First-principles data

formula & symmetry & system & method & result & measured \\
\hline
RuTl$_2$ & I4$_1$/amd & - & DFT (PBE) & average volume per atom 25 A^3/atom & - \\
GeSiO$_3$ & Pm$\bar{3}$m & - & DFT (r2SCAN) & ν$_{VRH}$ 0.256; isotropic aggregate V$_P$ 8.997 km/s; transverse wave speed c$_T$ in a polycrystalline solid 5.153 km/s; θ$_D$ from elastic constants 814.6 K & - \\
CoPtPd$_2$Ni$_4$ & P4mm & - & PET-OMat-S (machine-learned potential) & Hill-averaged shear modulus G$_H$ 77.30 GPa; Hill Young's modulus E$_H$ 203.5 GPa; single-crystal elastic constant C11 253.3 GPa; single-crystal elastic constant C12 146.6 GPa; single-crystal elastic constant C13 154.6 GPa; single-crystal elastic constant C33 241.9 GPa & - \\
TiSnS$_2$Se$_2$ & - & 2D sheet & DFT (PBEsol) & WF 5.9 eV & - \\
GeSi2N4 & P21/m & - & PBE0@PBE & calculated smallest direct gap 5.899 eV & - \\
Co2Pd & Cmcm & no spin & DFT (PBEsol) & average volume per atom 12 A^3/atom & - \\
Cd$_3$SeTe$_2$ & P3m1 & under 3 GPa & PET-MAD-S 1.6 (machine-learned potential) & lowest q = 0 optical phonon frequency ν$_{opt}$ (minus sign if imaginary) 23.06 1/cm & - \\
MnFe$_2$ & P$\bar{3}$m1 & (10$\bar{1}$0)-plane biaxial strain: +0.75% & revTPSS & electronic density of states near the Fermi level (within about 0.2 eV) 1.050 states/eV per atom; mean Fermi velocity ⟨v$_F$⟩ 3.087 10⁵ m/s; spin polarization P close to the Fermi level 52.07 %; largest on-site spin moment 2.098 Bohr magnetons & - \\
CsGa$_7$ & R$\bar{3}$m & ε_[1$\bar{1}$00] = -4.5%, uniaxial & MS2 & average volume per atom 23 A^3/atom & unstrained CsGa7 (R-3m): volume = 22.97 Å³/atom (diffraction) \\
wurtzite indium monoarsenide & P6$_3$mc & - & DFT (PBEsol) & single-crystal elastic constant C44 21.43 GPa; ν$_{VRH}$ 0.302; H$_V$ (empirical estimate) 3.919 GPa; isotropic aggregate V$_P$ 4.034 km/s; transverse wave speed c$_T$ in a polycrystalline solid 2.150 km/s; θ$_D$ from elastic constants 235.3 K & InAs (F-43m): Poisson's ratio = 0.3, Knoop hardness = 381 kgf/mm² (300 K), longitudinal speed of sound = 4.2 km/s, transverse speed of sound = 2.35 km/s; InAs (sphalerite, F-43m): Debye temperature = 249 K \\
Mg3Al4 & C2/m & +2% biaxial strain in the (001) plane & DFT (LDA) & average volume per atom 18 A^3/atom & - \\
ordered Sn$_{0.25}$Si$_{0.75}$ & P3m1 & ε_[1$\bar{1}$00] = +1.2%, uniaxial & PET-MAD-S 1.6 (machine-learned potential) & lowest q = 0 optical phonon frequency ν$_{opt}$ (minus sign if imaginary) 81.30 1/cm & - \\